Calculations on BiSnRb (space group I-42d, #122) with DD-r2SCANH with spin-orbit coupling yield an excess of the least direct gap over the band gap by DD-r2SCANH of 0.03 eV.

With r2SCAN+U+rVV10, we obtain for güggenite (MgCu2O3) a density of 5.66 g/cm³ and an energy above competing phases of 17 meV/atom.

With HSE06, we obtain for TeO2 (space group Ima2, #46) (remark: without LO-TO splitting) a highest zone-center phonon frequency of 823 cm⁻¹. Experiment gives TeO2 (alpha-TeO2 tetragonal, P41212) a highest zone-centre phonon of 784 cm⁻¹ (single crystal, polarized Raman).

Calculations on NdOF (space group P-62m, #189) with HSE06 (remark: 4f levels left out) yield a theoretical least direct gap of 4.06 eV and a theoretical band gap with spin-orbit coupling of 4.05 eV.

Calculations on In4CdAg3 (space group P1, #1) with r2SCAN+rVV10 yield a net magnetic moment of 0.00 μB per atom.

Calculations on MoBO3 (space group R-3c, #167) with r2SCAN+U yield a net magnetic moment of 0.00 μB per atom.

Calculations on Nb4Ti5Al2Li4O25 (space group P1, #1) with r2SCAN, of the electrons alone, at long wavelengths yield a birefringence of 0.078 and a refractive index of 2.185.

Calculations on Mo2S3 (space group P-1) with r2SCAN+rVV10 yield a shear modulus of 69 GPa and a Young's modulus of 171 GPa.